Crystal; Symmetry; System; Theory; Remark; Volume [Å^3/atom]; measured
cubic double perovskite Sr2ZnWO6; -; at 8 GPa; PBEsol; -; 11.9; Sr2ZnWO6 (Fm-3m) at ambient pressure: volume 12.59 Å³/atom (diffraction)
CoNiGe2; Pmc21; +2% biaxial strain in the (100) plane; PBEsol; -; 13.1; -
rhodochrosite (MnCO3); -; -; PBEsol; -; 10.0; volume 10.32 Å³/atom (diffraction)
ordered Sc0.75In0.25N; Pm-3m; -; PBE; -; 11.9; -
La2TiMnS6; Fm-3m; -; PBEsol; -; 19.4; -
Co2Ni5Al7; P2/m; -1.2% biaxial strain in the (010) plane; MACE-MPA-0 (machine-learned potential); -; 11.8; -
anti-CdCl2-type Cs2O; R-3m; -2.25% biaxial strain in the (0001) plane; PBEsol; -; 33.1; unstrained Cs2O (R-3m): volume 33.10 Å³/atom (diffraction)
Hf2Nb2CrN5; I4/mmm; -1.2% biaxial strain in the (001) plane; PET-OMat-S (machine-learned potential); -; 10.8; -
W2MoS6; Cm; +2.4% biaxial strain in the (001) plane; PBE+D3(BJ); -; 18.0; -
SnGe2HfO8; Cmm2; -; PET-MAD-S 1.6 (machine-learned potential); -; 10.8; -
HfW3Mo2N6; C2/m; -2.4% biaxial strain in the (001) plane; PBE; -; 10.1; -
Cd2CrO4; Fmmm; -; PBEsol; not the ground state; 11.4; -
ordered Hf0.5Zr0.5N; P4/nmm; -3.6% biaxial strain in the (110) plane; PBEsol; -; 10.9; -
InN; -; -1.5% uniaxial strain along [0001]; GFN1-xTB (tight binding); -; 17.3; unstrained InN (P63mc): volume 15.39 Å³/atom (diffraction)
Li5PS4Cl2; Amm2; +1.5% uniaxial strain along [010]; PET-MAD-S 1.6+D3(BJ) (machine-learned potential); -; 18.0; -
Cd2In3GaO8; R-3m; -; PBEsol; -; 13.3; -